Computed values

Task: estimate the PBEsol result for C15 yttrium dialuminide (on the lattice of CaAl2).
Answer: calculated band gap 0.0 eV
Experiment gives unstrained YAl2 (Fd-3m) a band gap of 0 eV (a metal, no gap).